DFT results

With DFT-r2SCAN, we obtain for TaBiO5 (P4/n) a lowest optical phonon at the zone centre (negative if imaginary) of 34.07 cm⁻¹.
Calculations on BaHfSb2O8 (P-3m1) with r2SCAN+D3(BJ)-ATM yield a mean electron effective mass of 0.44 m_e.
With DFT-PBEsol, we obtain for TlSeS (P21/c) (remark: doubtful) a mean electronic relative permittivity of 10.99 and a long-wavelength refractive index (mean over directions) of 3.315.
Calculations on Nb4W (I4/m) (-0.75% biaxial strain in the (001) plane) with DFT-PBEsol (remark: without LO-TO splitting) yield a highest zone-center phonon frequency of 230 cm-1.
With DFT-HSE06, we obtain for TiAs (P63/mmc) a volume of 16.9 Å³/atom.
With non-SCC DFTB (tight binding), we obtain for BN (F-43m) (+3.6% uniaxial strain along [111]) a volume of 6.5 Å³/atom. Measurements on unstrained BN (F-43m) find a volume of 5.91 Å³/atom (diffraction).
Calculations on Na2HfWO6 (R-3) with r2SCAN+D3(BJ) yield a calculated smallest direct gap of 2.972 eV.
With vdW-DF-cx, we obtain for Sr2CrWO6 double perovskite (I4/m) a density of states within about 0.2 eV of the Fermi level of 0.146 states/eV per atom, a spin polarisation near the Fermi level of -100 % and a largest spin moment on one atom of 2.176 μB.
With PBEsol on HSE06 bands+SOC, we obtain for BaBeAsH (P3m1) an electron mobility at 300 K (mean over directions) of 40.26 cm²/(V s), an electron mobility at 300 K (in the basal plane) of 45.65 cm²/(V s), an electron mobility at 300 K (along c) of 29.48 cm²/(V s) and a hole mobility at 300 K (along c) of 26.24 cm²/(V s).
Calculations on Nb6TiPt (Pm-3) with PET-OMat-S (machine-learned potential) yield a formation energy of -0.22 eV/atom.
With PET-MAD-S 1.6 (machine-learned potential), we obtain for rock-salt BaTe a mean lattice thermal conductivity at 300 K of 7.949 W/(m K) and a mean lattice thermal conductivity at 300 K with a single isotope of each element of 8.164 W/(m K).
With PET-OMAD-S (machine-learned potential), we obtain for Hg2Zn2SeS3 (C2) a shear modulus (Hill average) of 22.87 GPa, a Young's modulus (Hill average) of 61.33 GPa, a highest zone-centre vibration of the computed cell of 310.6 cm⁻¹, an energy of mixing from HgZnS2 and HgZnSe2 in the I-42d structure of 3.544 meV/atom, a Poisson's ratio (Hill average) of 0.341 and a longitudinal speed of sound in a polycrystal of 3.833 km/s.
Calculations on In2Au3As5 (R3m) (on the lattice of In2Au3Sb5) with DFT-PBEsol (remark: without LO-TO splitting) yield a highest zone-center phonon frequency of 157 cm-1.
Calculations on bismuthinite (Bi2S3) (Pnma) (-0.75% biaxial strain in the (100) plane) with r2SCAN+D3(BJ) yield a lowest optical phonon at the zone centre (negative if imaginary) of 19.68 cm⁻¹.
With DFT-HSE06, we obtain for Ga2PAs (Cm) a calculated band gap of 1.68 eV. As measured, Ga2PAs (alloy, F-43m) has a band gap of 2.0 eV (300 K).
With DFT-r2SCAN, we obtain for CeIrPt (Imma) a formation energy of -0.94 eV/atom.